AlSb [P42/mnm] by HSE06 with spin-orbit coupling => difference between the direct and fundamental band gaps (HSE06+SOC) 0.17 eV, decrease in the HSE06 bandgap on including SOC 0.22 eV
Ba2CaPd3O6 [Fmmm] by r2SCAN+rVV10 => mean atomic volume 15.5 Å³ per atom [experiment: volume 15.55 Å³/atom (diffraction)]
Tl4In3AlS8 [Cc] by derived from a search for surface states (r2SCAN+rVV10) => surface-to-bulk band gap ratio (semilocal DFT) 100 %
chalcopyrite-ordered GaSb0.5As0.5 by r2SCAN+rVV10 => Eb (hydrogenic donor) 2.4 meV, effective Bohr radius of a hydrogenic donor 196.8 Å, static relative permittivity εr screening a point charge 15.1
Zn3In2GaAs3Te3 [Pmm2] by hybrid DFT (HSE06) => calculated Eg^dir 1.24 eV
YAl3S6 [P4/ncc] by DFT (r2SCAN) => magnetic moment 0.00 μB/atom
V4CoNi3Cu4 [P2/m] by DFT (r2SCAN) => bulk modulus K 188 GPa
YHf2Re6 [Cmcm] by DFT (r2SCAN) => G 73 GPa, E 201 GPa
Sc2Ta2Ni2Pt3 [I4/mmm], neutral Ni vacancy by DFT (r2SCAN) => M_tot(with vacancy) − M_tot(pristine) 0.00 μB
MgGa3GeN5 [Cmc21] by DFT (r2SCAN) => magnetic moment 0.00 μB/atom
Ti3Ru4Si [Im-3m] by DFT (r2SCAN) => ρ_calc 8.66 g/cm³, decomposition energy ΔEd (compound minus competing phases) 19 meV per atom, cohesive energy 6.37 eV/atom, electronic density of states at the Fermi level N(EF) 0.11 per eV per atom
Fe7PtZr8F48 [C2/m] by r2SCAN+U => enthalpy of formation -3.38 eV/atom